DFT results

r2SCAN+rVV10 run on C20H18CoN6O10 (space group P-1) finished: on-site magnetic moment m_Co = 2.59 Bohr magnetons
r2SCAN+rVV10 run on potassium lithium plutonium bromide K2LiPuBr6 (space group P21/c) finished: on-site magnetic moment m_Pu = 4.80 Bohr magnetons
r2SCAN+rVV10 run on K2PaCl4F2 (space group C2/m) finished: on-site magnetic moment m_Pa = 0.76 Bohr magnetons
r2SCAN meta-GGA run on Nb6RhSb (space group Pm-3) finished: on-site magnetic moment m_Nb = 0.07 Bohr magnetons, on-site magnetic moment m_Rh = 0.20 Bohr magnetons
r2SCAN meta-GGA run on intermetallic Mn2NiRh9 (space group P4/mmm) finished: on-site magnetic moment m_Ni = 1.00 Bohr magnetons
r2SCAN+rVV10 run on yttrium indium telluride Y5In2Te2 (space group Cmce) finished: on-site magnetic moment m_In = -0.03 Bohr magnetons
r2SCAN meta-GGA run on intermetallic ScFeRh2 (space group Fm-3m) finished: on-site magnetic moment m_Sc = -0.05 Bohr magnetons, on-site magnetic moment m_Fe = 3.53 Bohr magnetons, on-site magnetic moment m_Rh = 0.65 Bohr magnetons
r2SCAN meta-GGA run on europium tantalum oxide Eu3TaO6 (space group R-3) finished: on-site magnetic moment m_Eu = 6.43 Bohr magnetons
r2SCAN+U run on CrTi3Sn2P6O24 (space group R3) finished: on-site magnetic moment m_Cr = 2.39 Bohr magnetons
r2SCAN+rVV10 run on C6H12CuN2O8 (space group Fdd2) finished: on-site magnetic moment m_Cu = 0.70 Bohr magnetons
r2SCAN meta-GGA run on MgCrNi6 (space group P4/mmm) finished: on-site magnetic moment m_Cr = 2.31 Bohr magnetons
r2SCAN meta-GGA run on intermetallic CrNi3Rh12 (space group P4/mmm) finished: on-site magnetic moment m_Cr = -2.64 Bohr magnetons
r2SCAN meta-GGA run on spinel mercury chromium selenide finished: on-site magnetic moment m_Cr = 2.95 Bohr magnetons, on-site magnetic moment m_Se = -0.10 Bohr magnetons [experimental value: ordered moment = 3 μB (for Cr, 2 K, saturation magnetization per Cr ion)]
r2SCAN meta-GGA run on GdNa9Si4S12 (space group C2) finished: on-site magnetic moment m_Gd = 6.98 Bohr magnetons
r2SCAN+U run on CoK2Cl2F2 (space group C2/m) finished: on-site magnetic moment m_Co = 2.54 Bohr magnetons, on-site magnetic moment m_Cl = 0.05 Bohr magnetons, on-site magnetic moment m_F = 0.04 Bohr magnetons
r2SCAN+U+rVV10 run on cesium sodium vanadium chloride CsNaV2Cl8 (space group R-3) finished: on-site magnetic moment m_V = 1.66 Bohr magnetons
r2SCAN meta-GGA run on rubidium cadmium zinc fluoride Rb2Cd3ZnF12 (space group R-3m) finished: on-site magnetic moment m_Cd = 0.11 Bohr magnetons, on-site magnetic moment m_Zn = 0.26 Bohr magnetons
r2SCAN meta-GGA run on intermetallic CrNiPd14 (space group Amm2) finished: on-site magnetic moment m_Cr = -3.26 Bohr magnetons, on-site magnetic moment m_Ni = 1.19 Bohr magnetons
r2SCAN+U run on RhNiBO5 (space group P-1) finished: on-site magnetic moment m_Ni = 1.58 Bohr magnetons
r2SCAN+U run on MnK2Cl2F4 (space group I4/mmm) finished: on-site magnetic moment m_Mn = 2.58 Bohr magnetons, on-site magnetic moment m_Cl = -0.05 Bohr magnetons
r2SCAN meta-GGA run on scandium titanium silicide ScTiSi (space group P-62m) finished: on-site magnetic moment m_Sc = 0.19 Bohr magnetons, on-site magnetic moment m_Ti = 0.48 Bohr magnetons
r2SCAN meta-GGA run on K5PaF9 (space group Cmc21) finished: on-site magnetic moment m_Pa = 0.81 Bohr magnetons
r2SCAN+rVV10 run on rubidium cerium hafnium sulfide Rb2Ce2HfS6 (space group C2/m) finished: on-site magnetic moment m_Ce = 0.99 Bohr magnetons
r2SCAN meta-GGA run on VNi14Sb (space group P4/mmm) finished: on-site magnetic moment m_V = -0.96 Bohr magnetons